Sn3SeTe2 in P-3m1, S substituting for Se, 1 in 4 by rMS-RPBEl (remark: doubtful: the cells may differ in a second way, such as a distortion that only some of them made, so their differences needn't come from the stated change) → computed energy of the lowest unoccupied state relative to the highest occupied state 0.147 eV
Co$_{2}$Ge$_{3}$O$_{8}$ in C2/m, Al substituting for Ge (AlGe) (site 2 of 2), 1-in-6 replacement by PBEsol → total magnetization of the cell 13 μ_B, largest local magnetic moment (spin contribution) 2.579 μ_B
Ti$_{4}$VGa$_{5}$(110) surface in P4/mmm, film 7.7 angstroms in thickness by r²SCAN+D3(BJ)-ATM → N(E) within ~0.2 eV of E$_{F}$ 0.896 states/eV per atom
Al5NAs4 in Cm by HISS (remark: doubtful) → directionally averaged hole effective mass (harmonic mean) 0.437 m_0
Ni3GeSe4 in I-42m, (100) surface, 5.4 Å film by HSE06 → computed energy gap 0.0 eV
PtNi$_{2}$Al$_{3}$(10-10) surface in P-3m1, film 10.8 angstroms in thickness by HISS (remark: doubtful: it includes the strain energy of another functional's geometry) → specific surface energy 2.0 J/m²
NbRu5Al4 in P4/mmm, (101) surface, 8.9 Å film by r2SCAN → ⟨d$_{NN}$⟩ 2.512 Å, slab thickness between the outermost nuclei 7.810 Å, smallest interatomic separation 2.439 Å
Ag$_{2}$HgGeTeS$_{3}$ in P1 by evGW@r²SCAN → computed energy gap 1.3 eV
BaAsF in C2/m by r²SCAN+rVV10 → N(E) within ~0.2 eV of E$_{F}$ 0.103 states/eV per atom
Ag$_{2}$CdSiS$_{3}$Te(010) surface in Cm, film 15.7 angstroms in thickness by HSE06 → specific surface energy 0.3 J/m²
CaZrAs$_{2}$O$_{8}$ in C2/m by r2SCAN → As–neighbour distance averaged over the 4 closest atoms 1.696 Å
MnPdPt$_{3}$Zn$_{3}$ in Pmmm by PET-OMat-S (machine-learned potential) → aggregate shear-wave velocity V$_{S}$ 2.123 km/s, elastic Debye temperature θ$_{D}$ 289.5 K
ordered Hf$_{0.5}$Ti$_{0.5}$S$_{0.5}$Se$_{1.5}$ in P3m1, I substituting for Se (ISe) (site 6 of 6), 1-in-18 replacement by r²SCAN+D3(BJ) → cell length a 3.625 Å, cell parameter along the c axis 24.28 Å, ⟨d⟩ from the doped site to its 3 NNs 2.931 Å, per-atom volume change ΔV/V$_{0}$ 0.968 %
CoNiGe in Pmc21, (100) surface, 9.4 Å film by HISS (remark: doubtful: it includes the strain energy of another functional's geometry) → specific surface energy -0.9 J/m²
thortveitite-type calcium pyroarsenate, Ge substituting for As (GeAs), 1-in-6 replacement by r2SCAN → total magnetization of the cell 1 μ_B, largest local magnetic moment (spin contribution) 0.657 μ_B
NbW$_{4}$(110) surface in C2/m, film 12.7 angstroms in thickness by SCAN+rVV10 (remark: doubtful: it includes the strain energy of another functional's geometry) → specific surface energy 3.9 J/m²
ordered Zn$_{0.4}$Hg$_{0.6}$S$_{0.2}$Te$_{0.8}$ in Cm by r2SCAN → computed energy gap 0.0 eV
Nb$_{2}$MoVS$_{8}$ in P-6m2, Br substituting for S (Br$_{S}$) (site 2 of 4), 1-in-24 replacement by vdW-DF-cx → N(E) within ~0.4 eV of E$_{F}$ 0.563 states/eV per atom, spin polarization P close to the Fermi level -4.72 %, total magnetization of the cell 2.158 μ_B, largest local magnetic moment (spin contribution) 0.745 μ_B
Ba2IrO4 in I4/mmm, Al substituting for Ir, 1 in 5 by LDA → N(E) within ~0.4 eV of E$_{F}$ 0.433 states/eV per atom
InS in Pnnm, C substituting for S, 25% C by HISS → computed width of the largest electronic gap close to E$_{F}$ 1.729 eV, computed energy of the lowest unoccupied state relative to the highest occupied state 1.729 eV; vs experimental value: undoped InS (Pnnm): band gap 1.9 eV (single crystal, 300 K, optical measurements)
FeCoNi$_{4}$ in Pmm2 by HSE06 → N(E) within ~0.2 eV of E$_{F}$ 0.381 states/eV per atom, spin polarization P close to the Fermi level -44.92 %, largest local magnetic moment (spin contribution) 3.293 μ_B
Hf$_{2}$S (dihafnium sulfide) in P6$_{3}$/mmc, Sr substituting for Hf (SrHf), 1-in-16 replacement by HSE06 (remark: doubtful: it includes the strain energy of another functional's geometry) → substitution energy 2.1 eV
NbCrPt$_{6}$ in P4/mmm, Fe substituting for Cr (FeCr), 1-in-4 replacement by PBEsol+DMFT → long-time d-shell moment in the paramagnet (maximum over sites) 4.051 μ_B, largest unscreened (instantaneous) d-shell local moment 4.183 μ_B
CoNi$_{4}$Cu in P4/mmm by r2SCAN → incompressibility 210 GPa